formula, symmetry, system, experimental value, functional, remark, result
Sr2Se3, P-1, -, -, r2SCANh, -, theoretical energy gap 1.93 eV
Li2TlGaSe4, I-42m, +1.5% shear strain between [001] and [110], -, HSE06 hybrid DFT, -, "theoretical direct gap E_g,dir 1.585 eV; hole effective mass (harmonic mean over directions) 0.435 m_e; energy relative to the unstrained structure -0.172 meV atom⁻¹; σ_shear 0.279 GPa"
SrYFe2O5, P4/mmm, -, -, HSE12s, -, density of states N(E) averaged over approximately E_F ± 0.2 eV 0.051 states/eV per atom; spin polarization near E_F -100 %; largest local spin magnetic moment μ_spin 4.038 μ_B
TiTaFePt, F-43m, -, -, DFT-LDA, -, density of states N(E) averaged over approximately E_F ± 0.2 eV 1.224 states/eV per atom; average Fermi velocity 3.248 10⁵ m/s; spin polarization near E_F 3.26 %; largest local spin magnetic moment μ_spin 1.250 μ_B
InFe2Zr2, "P4/mbm, No. 127", -, -, MACE-MPA-0 (machine-learned potential), -, lowest zone-centre optic mode frequency (negative when imaginary) 88.08 1/cm
Fe2TeSeS2, Pm, "+3% biaxial strain in the (100) plane, other dimensions held", -, GGA-PBEsol, doubtful: the gap is so narrow that the bands may be crossed or inverted, theoretical energy gap 0.04 eV
HfWS4, "P-6m2, No. 187", on the lattice of WMoS4, -, rev-vdW-DF2, -, mean nearest-neighbor separation 2.444 Å; mean distance d_avg of the 6 nearest atoms from the Hf site 2.475 Å
SnCN2, "P6_3/mmc, No. 194", -, -, MGGAC, -, density of states N(E) averaged over approximately E_F ± 0.2 eV 0.052 states/eV per atom
Bi3Se4, "R-3m, No. 166", +2% uniaxial strain along [0001], -, TM, -, density of states N(E) averaged over approximately E_F ± 0.2 eV 0.372 states/eV per atom
AgNiB2F8, "P-3m1, No. 164", -, -, GGA-PBEsol, -, formation energy per atom -2.10 eV per atom
MgCaSb, "I4/mmm, No. 139", -3% uniaxial strain along [001], -, PET-OMat-S (machine-learned potential), -, atomic volume 26.4 A^3/atom
SnNi2Sb, "P-6m2, No. 187", +1.5% biaxial strain in the (11-20) plane, -, r2SCAN meta-GGA, -, optical reflectance for 589 nm light 53.90 %; n(589 nm) 2.566; extinction coefficient κ (λ = 589 nm) 3.090; n(193 nm) 1.104; extinction coefficient κ (λ = 193 nm) 2.107
InPd7, "I4/mmm, No. 139", -, -, r2SCAN meta-GGA, -, a-axis length 3.951 Å; c 15.87 Å; density 11.52 g/cm³; mean nearest-neighbor separation 2.783 Å; shortest bond length from In to its first coordination sphere 2.794 Å; distance from In to its farthest first-shell neighbor 2.815 Å
FeI3, "R-3, No. 148", -, -, vdW-DF-cx, -, magnetic moment per atom 1.11 μ_B/atom
RuIrO3, "Pm-3m, No. 221", -, -, rev-vdW-DF2, doubtful, density of states N(E) averaged over approximately E_F ± 0.2 eV 1.197 states/eV per atom; largest local spin magnetic moment μ_spin 0.000 μ_B
C6H8B2O4, "P-1, No. 2", -, -, r2SCAN+D3(BJ), doubtful, hole effective mass (harmonic mean over directions) 1.516 m_e
Fe9Ge, C2/m, -, -, MS0, -, density of states N(E) averaged over approximately E_F ± 0.2 eV 0.620 states/eV per atom; spin polarization near E_F 7.13 %; largest local spin magnetic moment μ_spin 2.386 μ_B
B-Ta2O5, -, +2% biaxial strain in the (100) plane, "unstrained Ta2O5 (Amm2): band gap = 4.0 eV (powder, diffuse reflectance)", evGW@r2SCAN, -, "theoretical direct gap E_g,dir 5.516 eV"
MnFe, "R-3m, No. 166", -, -, r2SCAN meta-GGA, not the ground state; doubtful, density of states N(E) averaged over approximately E_F ± 0.2 eV 1.596 states/eV per atom; average Fermi velocity 3.109 10⁵ m/s; energy difference ΔE with respect to the Pmma phase 91.58 meV atom⁻¹
NaAu5Zn, I-4m2, on the lattice of SrAu5Zn, -, LDA (VWN), "doubtful: the k-mesh, or the interpolation on it, may be too coarse", density of states N(E) averaged over approximately E_F ± 0.2 eV 0.254 states/eV per atom
AlGa2InSb4, "Aem2, No. 39", -, -, r2SCAN meta-GGA, -, onset energy of strong light absorption (abs. coeff. 10/μm) 1.678 eV; optical reflectance for 589 nm light 43.55 %; n(589 nm) 4.403; extinction coefficient κ (λ = 589 nm) 1.417; n(193 nm) 0.758; extinction coefficient κ (λ = 193 nm) 2.256
AuCo7, "Fm-3m, No. 225", on the lattice of Co7Cu, -, SevenNet-0 (machine-learned potential), -, polycrystalline shear modulus in the Voigt-Reuss-Hill approximation 73.23 GPa; E_Hill 200.2 GPa; second-order elastic constant C11 309.9 GPa; second-order elastic constant C12 220.8 GPa; second-order elastic constant C44 102.2 GPa; ν_VRH 0.367
Al4NiCoRu2, "P4mm, No. 99", -, -, HSE06 hybrid DFT, -, theoretical energy gap 0.00 eV
UCo2Ge2, I4/mmm, -, -, PBEsol+SOC, "doubtful: the cells may be in different spin or electronic states, so their differences needn't come from the stated change", density of states N(E) averaged over approximately E_F ± 0.2 eV 2.453 states/eV per atom; largest local spin magnetic moment μ_spin 0.047 μ_B
VRh, P4/mmm, -, -, HSE06 hybrid DFT, doubtful: it includes the strain energy of another functional's geometry, formation energy per atom -0.48 eV per atom
YNi2Ga2, Fddd, -, -, BEEF-vdW, -, formation energy per atom -0.51 eV per atom
VO2, C2/m, -, "VO2 (monoclinic M1, P21/c): bulk modulus = 194 GPa (single crystal, 300 K, single-crystal XRD equation of state)", GGA-PBEsol, -, compression modulus 159 GPa
Nb5Ti4, "P-3m1, No. 164", -, -, HSE06 hybrid DFT, -, atomic volume 17.4 A^3/atom
PtSnTiSe6, "P312, No. 149", at 2 GPa, -, r2SCAN+rVV10, doubtful: the gap is so narrow that the bands may be crossed or inverted, theoretical energy gap 0.08 eV
Ru3HfSi4, "Pm, No. 6", -, -, GGA-PBEsol, -, mean first-shell distance ⟨R⟩ for the Ru site 2.507 Å
InAlO3, R3c, -3% biaxial strain in the (10-10) plane, -, QSGW, -, "theoretical direct gap E_g,dir 5.519 eV"
WTa2Hf3N6, "P3m1, No. 156", -3% uniaxial strain along [11-20], -, r2SCAN meta-GGA, -, average transverse strain 0.787 %